Simulation summary

r2SCAN+D3(BJ)-ATM predicts that monoclinic TiS2Br2 (No. 12) has a volume of 24.3 Å³/atom.

hybrid DFT (HSE06) gives Hf2AlSi2 (Immm) (-1.6% biaxial strain in the (010) plane) a density of states within about 0.2 eV of the Fermi level of 0.331 states/eV per atom, an energy relative to the unstrained cell of 7.321 meV/atom and a mean in-plane stress, positive in tension of -4.574 GPa.

HLE16 predicts that monoclinic Cs2KInBr4 (No. 10) has a mean electronic relative permittivity of 2.441 and a long-wavelength refractive index (mean over directions) of 1.562.

HSE06+D3(BJ) predicts that trigonal HfSn3SSe7 (No. 156) has an electron effective mass of 0.40 m_e.

r2SCAN+rVV10 gives Ba2Zn4AlGaPb2 (Amm2) a volume of 24.3 Å³/atom.

RPA@r2SCAN gives rhombohedral CaRuCu2 (No. 160) a formation energy of 0.24 eV/atom.

DFT (r2SCAN) gives hexagonal Ca2HgCuP2 (No. 187) a formation energy of -0.68 eV/atom.

DFT-PBEsol gives rhombohedral KCaBr3 (potassium calcium bromide) (No. 148) a calculated band gap of 4.70 eV.

DFT (r2SCAN) predicts that tetragonal Pb4Bi2O (No. 139) has a density of states within about 0.2 eV of the Fermi level of 0.190 states/eV per atom.

DFT (LDA) gives orthorhombic Sr3ZnCuO5 (No. 44) (remark: doubtful: it includes the strain energy of another functional's geometry) a formation energy of -2.38 eV/atom.

PET-OMat-S (machine-learned potential) predicts that orthorhombic Mn2InP2 (No. 65) (remark: not the ground state; without LO-TO splitting) has a highest zone-center phonon of 315 cm-1.

DFT-PBEsol predicts that tetragonal Y4Pt3Pd (No. 123) has an elastic constant C33 of 169.0 GPa, an elastic constant C44 of 39.86 GPa, a Poisson's ratio (Hill average) of 0.350, a longitudinal speed of sound in a polycrystal of 4.005 km/s, a transverse speed of sound in a polycrystal of 1.925 km/s and an elastic Debye temperature of 235.1 K.

DFT-PBEsol predicts that rhombohedral AgLiSn2Br6 (No. 146) has a bulk modulus of 21 GPa.

DFT-PBEsol gives monoclinic SrLaO4 (No. 8) (under biaxial strain of +2.25% in the (100) plane) a calculated band gap of 0.00 eV.

hybrid DFT (HSE06) predicts that monoclinic Si2S3O (No. 5) has a calculated band gap of 4.52 eV.

DFT (LDA) gives tetragonal CdSiN2 (No. 122) (at a pressure of 5 GPa) (remark: without LO-TO splitting) a highest zone-center phonon of 934 cm-1.

PBEsol+SOC predicts that cubic ordered Ni2Sn0.5Si0.5O4 (No. 216) (at a pressure of 8 GPa) has a largest spin moment on one atom of 1.537 μB and a largest orbital moment on one atom, in size of 0.136 μB.

HISS gives orthorhombic MoSe3 (molybdenum triselenide) (No. 74) a calculated band gap of 0.00 eV.

WC gives orthorhombic TaV5Sn6 (No. 71) (remark: doubtful: it includes the strain energy of another functional's geometry) an energy of mixing from VSn and TaSn in the P6/mmm structure of 12.18 meV/atom.

DD-RSH-CAM gives tetragonal InAl2P3 (No. 119) (at a pressure of 2 GPa) a calculated smallest direct gap of 2.574 eV.

DFT (r2SCAN) predicts that tetragonal Bi2O2Se (bismuth oxyselenide) (No. 139) (at a pressure of 2.5 GPa) has a shear modulus (Hill average) of 35.10 GPa, a Young's modulus (Hill average) of 94.13 GPa, an elastic constant C11 of 182.0 GPa, an elastic constant C12 of 87.82 GPa and an elastic constant C13 of 55.15 GPa. Measurements on Bi2O2Se (I4/mmm) at ambient pressure find a Young's modulus of 59.9 GPa.

DFT (r2SCAN) gives orthorhombic LaCo2B2 (No. 70) a resistivity at 300 K of 35.5 μΩ cm. As measured, LaCo2B2 (I4/mmm) has a resistivity of 70 μΩ cm (polycrystal, 300 K, DC four-probe).

DFT-PBEsol predicts that tetragonal SrNbNO2 (No. 99) (strained +4.5% in shear between [100] and [001]) has an energy relative to the unstrained cell of 6.003 meV/atom and a shear stress of 3.155 GPa.

DFT (r2SCAN) predicts that monoclinic RaS2 (No. 15) has a formation energy of -1.61 eV/atom.

vdW-DF gives monoclinic Mg2Sb2Se3SI2 (No. 8) a formation energy of -0.90 eV/atom.

DFT (LDA) gives Hf3Al2B4 (R32) (+1.6% uniaxial strain along [1-100]) a volume of 12.1 Å³/atom.

DFT-PBEsol gives orthorhombic Zr2Ru3IrSi3 (No. 38) a density of states within about 0.2 eV of the Fermi level of 0.500 states/eV per atom.

LAK gives triclinic BaCuO4 (No. 2) (remark: doubtful: it includes the strain energy of another functional's geometry) a formation energy of -1.36 eV/atom.

SevenNet-l3i5 (machine-learned potential) predicts that cubic WV2 (No. 227) has a bulk modulus of 215 GPa.

PET-OMat-S (machine-learned potential) gives hexagonal RbYS2 (No. 194) (biaxially strained by +2.25% in the (10-10) plane, cell otherwise fixed) (remark: without LO-TO splitting) a highest zone-center phonon of 290 cm-1.

hybrid DFT (HSE06) gives SbBP2 (P3m1) a volume of 19.6 Å³/atom.

MS-PBEl gives hexagonal Zr3V3SiAs2 (No. 189) (remark: doubtful: it includes the strain energy of another functional's geometry) a formation energy of -0.86 eV/atom.